We ran SCAN on Zn<sub>2</sub>IrSc<sub>3</sub> [I4/mmm] (I4/mmm ordering, 67% unlike pairs) (remark: doubtful: it includes the strain energy of another functional's geometry) and found that its relative energy E<sub>rel</sub> (reference: P4/mmm ordering) is -23.44 meV/atom.

We ran r2SCAN on Mo<sub>3</sub>As [Pm-3n] (remark: doubtful) and found that its D(E) averaged from about 0.2 eV below to about 0.2 eV above E<sub>F</sub> is 0.520 states/eV per atom.

When HfAu<sub>2</sub>Ba<sub>2</sub>S<sub>5</sub> [C2/m] is calculated with r2SCAN, the crystallographic density D<sub>x</sub> is 6.886 g/cm³, the average nearest-neighbour interatomic distance is 2.626 Å, the unit cell dimension a is 12.99 Å, the b lattice parameter is 4.006 Å, the unit-cell edge length c is 10.48 Å and the conventional unit cell angle β is 117.1 °.

When Al<sub>3</sub>RhPt<sub>2</sub> [P4/mmm] is calculated with BEEF-vdW, the computed energy gap is 0.00 eV.

We ran PET-MAD-S 1.6 (machine-learned potential) on In<sub>2</sub>CaPo<sub>4</sub> [I422] and found that its bulk modulus is 25 GPa.

We ran SevenNet-0 (machine-learned potential) on HgPtF6 [R-3, #148] (under uniaxial strain of +0.8% in the [0001] direction) and found that its energy relative to the unstrained structure is 0.075 meV/atom and its uniaxial stress (tension positive) is 0.205 GPa.

When Sc<sub>2</sub>C [P-3m1] ((0001)-plane biaxial strain: -2.25%) is calculated with r2SCAN, the D(E) averaged from about 0.2 eV below to about 0.2 eV above E<sub>F</sub> is 0.711 states/eV per atom, the Fermi-surface average of v<sub>F</sub> is 2.286 10⁵ m/s, the energy relative to the unstrained structure is 14.96 meV/atom and the ⟨σ<sub>∥</sub>⟩ (tension positive) is -6.212 GPa.

We ran PBEsol on Ni<sub>9</sub>PtFe<sub>2</sub> [Cmmm] (uniaxial [001] strain of +3%, laterally clamped) and found that its average nearest-neighbour interatomic distance is 2.452 Å, its shortest bond length from Pt to its first coordination sphere is 2.501 Å and its maximum distance from Pt to its first-shell neighbors is 2.568 Å.

We ran MACE-MPA-0 (machine-learned potential) on NiCo<sub>5</sub>Ir<sub>4</sub> [P-6m2] and found that its volume is 12.7 Å3/atom.

We ran r2SCAN on InIr<sub>4</sub>Ca<sub>2</sub>Si<sub>3</sub> [P-4m2] and found that its single-crystal elastic constant C33 is 229.4 GPa, its single-crystal elastic constant C44 is 43.40 GPa, its ν<sub>H</sub> is 0.353, its longitudinal sound speed in the polycrystalline material is 4.767 km/s, its polycrystalline transverse sound velocity is 2.270 km/s and its Debye temperature derived from elastic moduli is 291.6 K.

When CsGeBiI<sub>6</sub> [P-31c] is calculated with TASK (remark: doubtful), the electron effective mass is 1.11 m_0.

When Zr2HgAl [Amm2] is calculated with PET-OMat-S (machine-learned potential), the Debye temperature derived from elastic moduli is 301.9 K.

We ran optB86b-vdW on NaLi2LaBi2 [P-3m1] (remark: without LO-TO splitting) and found that its highest phonon wavenumber at q = 0 (without LO–TO splitting) is 332 cm⁻¹.

When Cu<sub>4</sub>Ni<sub>5</sub>Rh [P4/mmm] is calculated with r2SCAN, the D(E) averaged from about 0.2 eV below to about 0.2 eV above E<sub>F</sub> is 0.933 states/eV per atom and the max. atomic spin moment m<sub>s</sub> is 0.934 μB.

When ferroelectric thiourea (CH<sub>4</sub>N<sub>2</sub>S) is calculated with HSE06+D3, the computed energy gap is 4.61 eV.

When CdSc<sub>2</sub>S<sub>4</sub> [Fd-3m] is calculated with revTPSS, the electron effective mass is 0.26 m_0.

We ran rev-vdW-DF2 on ZrIn<sub>2</sub>Br<sub>6</sub> [R-3] and found that its electron effective mass is 1.67 m_0.

We ran PBEsol on Pt<sub>4</sub>HfScSi<sub>2</sub> [Amm2] and found that its E<sub>form</sub> is -1.14 eV per atom.

Experiment gives MgAl2O4 (Fd-3m) a volume of 9.42 Å³/atom (diffraction). When MgAl2O4 [Cmce] is calculated with PBEsol, the volume is 10.3 Å3/atom.

In experiments on unstrained SiC (3C, F-43m), the electron mass is 0.32 m_e (conductivity). We ran GLLB-SC on 3C-SiC ((111) biaxial strain, ε<sub>∥</sub> = +2%, ε<sub>⊥</sub> = 0) and found that its electron effective mass is 0.31 m_0.

When Nb<sub>2</sub>WS<sub>4</sub>Se<sub>2</sub> [P3m1] is calculated with GFN1-xTB (tight binding) (remark: doubtful: it relaxed to a cell whose proportions differ from the given one's by over 8%), the volume is 17.4 Å3/atom.

We ran PBEsol on Sc<sub>5</sub>SiS<sub>4</sub> [I4/m] and found that its D(E) averaged from about 0.2 eV below to about 0.2 eV above E<sub>F</sub> is 0.413 states/eV per atom.

We ran r2SCAN on MgAu5Hg2 [I4/mmm] and found that its bulk modulus is 101 GPa.

We ran PBEsol on dolomite-type CdMgC<sub>2</sub>O<sub>6</sub> [R-3] (-3% [11-20] uniaxial strain) and found that its energy relative to the unstrained structure is 4.916 meV/atom and its uniaxial stress (tension positive) is -4.898 GPa.